Formula, Symmetry, Case, Functional, Remark, Result, experimental value
YScCS, R3m, -, PET-OMat-S (machine-learned potential), -, elastic constant C44 81.29 GPa; Poisson's ratio (Hill average) 0.215; longitudinal speed of sound in a polycrystal 7.023 km/s; transverse speed of sound in a polycrystal 4.231 km/s; elastic Debye temperature 540.0 K, -
BaSi2, C2/m, -, vdW-DF-C09, -, density of states within about 0.2 eV of the Fermi level 0.354 states/eV per atom; energy relative to the P-3m1 structure 58.41 meV/atom, -
Tl2TiBr6, C2/m, -, HSE06, -, computed smallest direct gap 2.618 eV, -
rock-salt strontium monoxide, Fm-3m, -, RPA@r2SCAN, -, energy of formation -3.03 eV per atom, formation enthalpy = -141.1 kcal/mol (298 K)
W2Mo2Al3Pt, Cmm2, -, r2SCAN, -, density of states within about 0.2 eV of the Fermi level 0.564 states/eV per atom, -
MoWTiSi6, Fmm2, -, PET-MAD-S 1.6 (machine-learned potential), -, shear modulus (Hill average) 151.4 GPa; Young's modulus (Hill average) 352.2 GPa; Poisson's ratio (Hill average) 0.163; longitudinal speed of sound in a polycrystal 7.425 km/s; transverse speed of sound in a polycrystal 4.712 km/s; elastic Debye temperature 649.2 K, -
B20 cobalt monosilicide, P2_13, "ε_[110] = -2.4%, uniaxial", PBEsol, without LO-TO splitting, top optical phonon 453 cm⁻¹, "unstrained CoSi (B20 cubic, P213): highest zone-centre phonon = 423.4 cm⁻¹ (single crystal, 40 K, inelastic neutron scattering)"
corundum vanadium trioxide, R-3c, "biaxially strained by -3% in the (10-10) plane, cell otherwise fixed", MGGAC, -, density of states within about 0.2 eV of the Fermi level 0.467 states/eV per atom; spin polarisation near the Fermi level 33.55 %; largest spin moment on one atom 1.252 μB, unstrained V2O3 (R-3c): ordered moment = 1.2 μB (for V)
Ga2InAg, Pmm2, in the AgInSn2 lattice, LAK, doubtful, density of states within about 0.2 eV of the Fermi level 0.469 states/eV per atom; mean Fermi velocity 7.584 10⁵ m/s, -
Nb2HfN, P4/nmm, -, HSE06, -, bulk modulus 212 GPa, -
ZnCd2BeTe4, I-4, -, r2SCAN, -, mean electron mass 0.13 electron masses, -
HgMg3O4, P-6m2, -, SevenNet-0 (machine-learned potential), -, bulk modulus 116 GPa, -
GaB4As4Sb, Imm2, in the GaB4P4Sb lattice, PBEsol, without LO-TO splitting, top optical phonon 752 cm⁻¹, -
Co4Fe, R-3m, -, PET-OMat-S (machine-learned potential), -, bulk modulus 168 GPa, -
1T-platinum ditelluride, -, -, PET-OMAD-S (machine-learned potential), -, volume 24.5 Å³ per atom, volume = 24.43 Å³/atom (diffraction)
PbSnSi2O8, C2/m, -, r2SCAN, -, mean electron mass 0.27 electron masses, -